Calculated properties

Within GW (G0W0@r²SCAN), BaBiSe2F [P4/nmm] (+0.5% uniaxial strain along [110]) is found to have a theoretical bandgap of 1.13 eV.
HfTi4C5 [R-3m] (-3% uniaxial strain along [11-20]) was studied in DFT (PBEsol), where its theoretical bandgap equals 0.00 eV.
Within hybrid DFT (HSE06), tetragonal strontium tin oxide [I4/mcm] (at 3 GPa) is found to have a theoretical bandgap of 3.72 eV. In the lab, SrSnO3 (perovskite, Pnma) at ambient pressure shows an optical gap of 4.06 eV.
Within hybrid DFT (HSE06), lead(II) metavanadate [P-31m] is found to have a theoretical bandgap of 1.25 eV. When PbV2O6 (Pnma) is measured, the band gap is 2.6 eV.
Within hybrid DFT (HSE06), Rb2GeSe2O8 [R-3m] is found to have a theoretical bandgap of 4.50 eV.
Rh4Cu2In2BC [I4/mmm] was studied in hybrid DFT (HSE06), where its theoretical bandgap equals 0.00 eV.
Ti2TaS2Se4 [P3m1] (on the lattice of Ti2VS2Se4) was studied in OFR2, where its theoretical bandgap equals 0.00 eV.
Na6PNbS8 [P-4m2] was studied in hybrid DFT (HSE06), where its theoretical bandgap equals 3.78 eV.